Task: estimate the DFT (PBEsol) result for cubic LaH₂ (ε_biax = -1% in the (001) plane).
Answer: phonon resistivity ρ_ph perpendicular to c at T = 300 K 15.70 μΩ cm, phonon-limited resistivity along the c axis at 300 K 16.86 μΩ cm, electron-phonon mass enhancement parameter λ 0.197 and mean free path of electrons at 300 K 10.59 nm
As measured, unstrained LaH2 (Fm-3m) has a resistivity of 30 μΩ cm (295 K).

Q: What does r2SCAN+rVV10 give for rock salt CaS (Fm3̄m) (uniaxial strain ε = +2% along [001])?
A: The hole conductivity effective mass (directional harmonic mean) is 0.521 m₀, the energy relative to the unstrained structure is 3.723 meV/atom and the tension-positive uniaxial stress is 2.450 GPa.

Q: What does DFT (PBEsol) give for cubic Cu (Fm3̄m) ((001) plane strained biaxially by -2.4%, remaining dimensions unchanged)?
A: The electrical resistivity at 300 K is 1.5 μΩ cm.
As measured, unstrained Cu (fcc, Fm-3m) has a resistivity of 1.7 μΩ cm (bulk).

Q: What does revTPSS give for beta′-AuZn (ε_biax = +1.6% in the (001) plane)?
A: The in-plane ρλ product is 8.129 10⁻¹⁶ Ω m² and the out-of-plane (c-axis) ρλ product is 8.091 10⁻¹⁶ Ω m².

Q: What does PET-OMAD-S (machine-learned potential) give for LiI (P63/mmc)?
A: The E_f is -1.34 eV atom⁻¹.
Measurements on LiI (cubic, Fm-3m) find a formation enthalpy of -271 kJ/mol.

Task: estimate the DFT (PBE) result for InGaN2 (P-4m2) (+2% biaxial strain in the (110) plane).
Answer: energy relative to the unstrained structure 5.703 meV/atom and mean in-plane stress σ_∥ (positive = tensile) 3.370 GPa

Q: What does WC give for tetragonal TaNbN (P4/nmm)?
A: The density of states within about 0.2 eV of the Fermi energy is 0.545 states/eV per atom.

Q: What does PBEsol+D3 give for Ga3P2As (I-4m2)?
A: The cell volume per atom is 21.0 Å3/atom.